Calculated properties

AlB2-type MoB2; r2SCAN; bulk modulus: 314 GPa [measured: bulk modulus = 317 GPa (powder, synchrotron XRD in a diamond anvil cell to 32.1 GPa)]
Ga1 H2 Rb1 in Pnma; r2SCAN; bulk modulus: 18 GPa
Sm1 Tl1 Zn1 in P6_3/mmc; r2SCAN; bulk modulus: 68 GPa
Mg2TeS in P3m1; r2SCAN+rVV10; bulk modulus: 46 GPa